crystal, space group, system, functional, average volume per atom [Å³ per atom], experimental value
cubic Ga3SeS3, "I-43m, No. 217", -, r2SCAN meta-GGA, 19.0, -
orthorhombic Sc4AsS2, "Cmcm, No. 63", -, r2SCAN+rVV10, 19.0, -
YSn3, Amm2, -, r2SCAN meta-GGA, 27.0, -
orthorhombic CdPdO2, "Pmna, No. 53", -, r2SCAN meta-GGA, 14.0, -
rhombohedral bismuth triselenide, -, -, rev-vdW-DF2, 29.1, volume = 28.38 Å³/atom (diffraction)
monoclinic ScHf5N5, "C2/m, No. 12", -, r2SCAN+rVV10, 12.5, -
tetragonal Ag3BiSe4, "I-42m, No. 121", -, r2SCAN+rVV10, 27.8, -
Zr15O29(TeO3), P1, -, r2SCAN meta-GGA, 11.9, -
tetragonal Mg36TcIr17, "P4/mmm, No. 123", non-spin-polarized, r2SCAN meta-GGA, 16.5, -
orthorhombic HfNb3, "Immm, No. 71", -, r2SCAN meta-GGA, 19.0, -
tetragonal Ca2AlO3Br, "P4/nmm, No. 129", -, r2SCAN meta-GGA, 14.9, -
Cu9SbAs2S12, I-42m, -, r2SCAN meta-GGA, 18.5, -